First-principles data

evGW0@r²SCAN gives triclinic Tl2SeSO5 (space group #1) a computed minimum direct band gap of 5.521 eV.
r²SCAN+rVV10 gives rhombohedral Bi2ScAlO6 (space group #148) a computed minimum direct band gap of 3.101 eV.
HSE06 hybrid DFT gives rhombohedral CsYSTe (space group #160) a computed minimum direct band gap of 2.664 eV.
DD-r²SCANH predicts that Mg3Cd2O5 (space group C2/m) has a computed minimum direct band gap of 4.476 eV.
GW (G0W0 from r²SCAN) gives trigonal MgCO3 (space group #150) a computed minimum direct band gap of 8.617 eV.
RS-DDH predicts that monoclinic Cs2Au6Se3S (space group #8) has a computed minimum direct band gap of 2.575 eV.
r²SCANh gives zinc-blende AlP (space group F-43m) (-2.4% biaxial strain in the (111) plane, other dimensions held) a computed minimum direct band gap of 4.556 eV. In experiments on unstrained AlP (F-43m), the smallest direct gap is 3.62 eV (experimental value from Madelung's handbook).
HSE06 hybrid DFT predicts that triclinic YCuMo2O8 (space group #2) has a computed minimum direct band gap of 2.299 eV, a hole effective mass mh* harmonically averaged over directions of 2.617 mₑ, a G_VRH of 45.50 GPa, a Hill Young's modulus EH of 117.1 GPa, a Poisson's ratio from the Hill-averaged bulk and shear moduli of 0.287 and a vL (polycrystal) of 5.470 km s⁻¹.
evGW0@r²SCAN predicts that trigonal Mg2SiO4 (space group #164) has a computed minimum direct band gap of 8.081 eV. When Mg2SiO4 (forsterite, Pnma) is measured, the band gap is 8.8 eV (298 K, approximate value).
TASK predicts that ScAl3N4 (space group Pm) has a computed minimum direct band gap of 4.989 eV.
GW (G0W0 from r²SCAN) gives tetragonal Mg2SeTe (space group #122) ((100) biaxial strain, ε = +0.75%) a computed minimum direct band gap of 3.951 eV.
DD-RSH-CAM+SOC gives monoclinic Na2HfBr6 (space group #12) a computed minimum direct band gap of 5.754 eV.
r2SCAN meta-GGA predicts that orthorhombic Zn5S3Te2 (space group #44) has a computed minimum direct band gap of 1.284 eV.
HSE06+D3(BJ) gives monoclinic BiSbSTeSe (space group #8) ((100) biaxial strain, ε = +1%) a computed minimum direct band gap of 0.573 eV.
r2SCAN meta-GGA predicts that tetragonal Mg2CdZn2S5 (space group #119) ((001) biaxial strain, ε = +1.5%) has a computed minimum direct band gap of 2.758 eV.
HSE06 hybrid DFT gives trigonal SnSi3 (space group #156) ((0001) biaxial strain, ε = -0.75%) a computed minimum direct band gap of 0.790 eV.
M11 predicts that tetragonal AlSb2O4Br (space group #123) has a computed minimum direct band gap of 7.273 eV and a median of the optical transition energies of 11.79 eV.
r2SCAN meta-GGA predicts that In2AlPSb2 (space group I-4m2) has a computed minimum direct band gap of 0.609 eV.
DD-PBE0 gives triclinic KB3S5 (space group #1) (under uniaxial strain of -1.2% in the [010] direction) a computed minimum direct band gap of 4.383 eV.
HSE06@PBE gives tetragonal Mg2NF (space group #141) ((110) biaxial strain, ε = +1%) a computed minimum direct band gap of 3.490 eV.
GW (G0W0 from r²SCAN) predicts that TiRuAl2 (space group F-43m) has a computed minimum direct band gap of 0.593 eV.
DD-RSH-CAM gives CuGaC4N4 (space group P-43m) (+1.5% uniaxial strain along [111], other dimensions held) (remark: doubtful: differences from other cells or methods may come from unequal k-meshes, smearings or other settings) a computed minimum direct band gap of 7.480 eV.
WC gives AlBN2 (space group Pmc21) (-1.2% biaxial strain in the (100) plane) a computed minimum direct band gap of 4.695 eV.
r²SCAN0 gives Ga2O3 (space group P63/mmc) a computed minimum direct band gap of 5.098 eV. Experimentally, Ga2O3 (β, monoclinic, C2/m) has a smallest direct gap of 4.76 eV.